Simulation summary

Within rVV10, boron nitride (BN) [Fmm2, orthorhombic] (+6.75% [001]/[100] shear strain) (remark: without LO-TO splitting) is found to have a highest Γ-point phonon frequency of 1369 cm^-1. Measurements on unstrained BN (hexagonal, AA' stacking, P63/mmc) find a highest zone-centre phonon of 1367 cm⁻¹ (infrared spectroscopy).